{"compound": "cubic NiAu7", "space_group": "No. 225", "method": "DFT-PBEsol", "Poisson's ratio νH in the Hill approximation": 0.432, "polycrystalline longitudinal sound velocity [km/s]": 3.410, "shear sound speed (polycrystalline) [km/s]": 1.180, "Debye temperature ΘD from the average sound velocity [K]": 157.7}
{"compound": "monoclinic In5N2PAs2", "space_group": "No. 8", "method": "DFT (LDA)", "volume [Å3/atom]": 21.3}
{"compound": "rhombohedral ordered LuTe0.5S0.5", "space_group": "No. 160", "method": "PET-MAD-S 1.6 (machine-learned potential)", "volume [Å3/atom]": 23.1}
{"compound": "orthorhombic ZrMo2O8", "system": "biaxially strained by +1.6% in the (001) plane, cell otherwise fixed", "method": "DFT (r2SCAN)", "total (electronic + ionic) dielectric constant": 11.9}
{"compound": "MoP", "space_group": "P-6m2", "system": "+1.5% shear strain between [11-20] and [1-100]", "method": "mBEEF", "theoretical VBM–CBM gap [eV]": 0.00, "lab value": "unstrained MoP (P-6m2): band gap 0 eV (a metal, no gap)"}
{"compound": "Al3PAsSb", "space_group": "C2221", "method": "DFT (r2SCAN)", "lowest optical-branch frequency at the BZ center (negative for an imaginary mode) [cm-1]": 82.09, "κl,avg (300 K) [W m⁻¹ K⁻¹]": 33.40, "orientation-averaged phonon thermal conductivity at 300 K for isotopically pure material [W m⁻¹ K⁻¹]": 33.84}
{"compound": "monoclinic BiTeS2", "space_group": "No. 5", "method": "DFT (LDA)", "remark": "without LO-TO splitting", "maximum zone-center phonon frequency (no LO-TO splitting) [cm-1]": 283}
{"compound": "orthorhombic ordered Mg0.5Zn0.5O", "space_group": "No. 31", "system": "+0.8% (001) biaxial strain", "method": "rigid-ion Morse (force field)", "volume [Å3/atom]": 12.4}
{"compound": "SrMgSe2", "space_group": "R3m", "method": "DFT-PBEsol", "remark": "doubtful", "average electron effective mass [m_0]": 0.18}
{"compound": "tetragonal HfRu2Si2", "space_group": "No. 139", "method": "MACE-MPA-0 (machine-learned potential)", "remark": "without LO-TO splitting", "maximum zone-center phonon frequency (no LO-TO splitting) [cm-1]": 477}
{"compound": "In2SnBi2", "space_group": "C2/m", "system": "-0.5% biaxial strain in the (100) plane", "method": "DFT-PBEsol", "lowest optical-branch frequency at the BZ center (negative for an imaginary mode) [cm-1]": 21.11}
{"compound": "Li2BaGeSe2S2", "space_group": "Fmm2", "method": "r2SCAN+SOC", "formation energy per atom [eV per atom]": -1.40}
{"compound": "triclinic ordered BaGaTa0.5Nb0.5O5", "space_group": "No. 2", "system": "-1.2% (001) biaxial strain", "method": "DFT (r2SCAN)", "longest Nb bond length in the first coordination shell [Å]": 2.019, "out-of-plane strain normal to (001) [%]": 0.594}
{"compound": "tetragonal Nb4Rh", "space_group": "No. 87", "method": "DFT-PBEsol", "B0 [GPa]": 206}
{"compound": "monoclinic GeSi3C3Sn", "space_group": "No. 8", "method": "DFT-PBEsol", "volume [Å3/atom]": 13.8}
{"compound": "tetragonal BaMgO2", "space_group": "No. 123", "method": "DFT (r2SCAN)", "remark": "doubtful: the cell and its end members may not have kept one structure", "ΔE_mix vs. Fm-3m MgO and Fm-3m BaO [meV/atom]": 694.1}
{"compound": "rhombohedral Ga4AlBN6", "space_group": "No. 146", "method": "HSE06+BSE", "real part of the complex refractive index at 589 nm with excitonic effects": 2.308}
{"compound": "orthorhombic AgZrZn2", "space_group": "No. 38", "method": "PET-OMAD-S (machine-learned potential)", "B0 [GPa]": 104}
{"compound": "AgAl", "space_group": "P4mm", "method": "hybrid DFT (HSE06)", "density of states N(E) averaged over approximately EF ± 0.2 eV [states/eV per atom]": 0.292}
{"compound": "In2CuGa3O6", "space_group": "C2/m", "method": "MACE-MPA-0 (machine-learned potential)", "formation energy per atom [eV per atom]": -1.46}
{"compound": "tetragonal Al2S3", "space_group": "No. 109", "method": "hybrid DFT (HSE06)", "formation energy per atom [eV per atom]": -1.19, "lab value": "Al2S3 (P61): formation enthalpy -724 kJ/mol (single crystal, 298 K)"}
{"compound": "trigonal V2Nb4C3", "space_group": "No. 164", "method": "PET-OMAD-S (machine-learned potential)", "remark": "without LO-TO splitting", "maximum zone-center phonon frequency (no LO-TO splitting) [cm-1]": 641}
{"compound": "rhombohedral MnFe2Pt", "space_group": "No. 166", "system": "at the lattice parameters of MnFe2Ni", "method": "DFT (r2SCAN)", "theoretical VBM–CBM gap [eV]": 0.00}
{"compound": "Li6PO5F", "space_group": "F-43m", "method": "SOGGA", "lowest optical-branch frequency at the BZ center (negative for an imaginary mode) [cm-1]": -195.6, "average high-frequency dielectric constant": 2.482, "direction-averaged n(0)": 1.575, "extraordinary minus ordinary refractive index": 0.000}
{"compound": "AlB2-type VB2", "space_group": "P6/mmm", "method": "hybrid DFT (HSE06)", "density of states N(E) averaged over approximately EF ± 0.2 eV [states/eV per atom]": 0.304, "Fermi-surface average of vF [10⁵ m/s]": 6.177}
{"compound": "triclinic KCdSbBr3Cl3", "space_group": "No. 1", "method": "DFT (r2SCAN)", "average distance from Br to its 2 nearest neighbors [Å]": 2.799}
{"compound": "orthorhombic RuPdAlGa", "space_group": "No. 47", "method": "PET-OMAD-S (machine-learned potential)", "volume [Å3/atom]": 13.5}
{"compound": "monoclinic PtTeBr2", "space_group": "No. 11", "method": "DSH", "theoretical VBM–CBM gap [eV]": 1.90}
{"compound": "scheelite LuVO4", "system": "-1% (110) biaxial strain", "method": "DFT-PBEsol", "lowest optical-branch frequency at the BZ center (negative for an imaginary mode) [cm-1]": 111.7, "average high-frequency dielectric constant": 5.390, "direction-averaged n(0)": 2.322}
{"compound": "LiAgGa2Se4", "space_group": "I-4", "method": "DFT (LDA)", "harmonic average of the effective mass of holes over crystal directions [m_0]": 0.356, "highest zone-center phonon frequency of the computed cell [cm-1]": 360.4}
{"compound": "monoclinic GdSiO", "space_group": "No. 12", "system": "ε_[11-20] = +2%, uniaxial", "method": "DFT (r2SCAN)", "highest zone-center phonon frequency of the computed cell [cm-1]": 492.5, "max. atomic spin moment ms [μB]": 6.907, "energy relative to the unstrained structure [meV/atom]": 3.638, "applied uniaxial stress (σ > 0 for tension) [GPa]": 3.262}
{"compound": "rhombohedral Bi2Se3", "system": "ε_[11-20] = +2.4%, uniaxial", "method": "HLE17", "theoretical VBM–CBM gap [eV]": 0.80, "lab value": "unstrained Bi2Se3 (trigonal layered, R-3m): band gap 0.2 eV (optical measurement)"}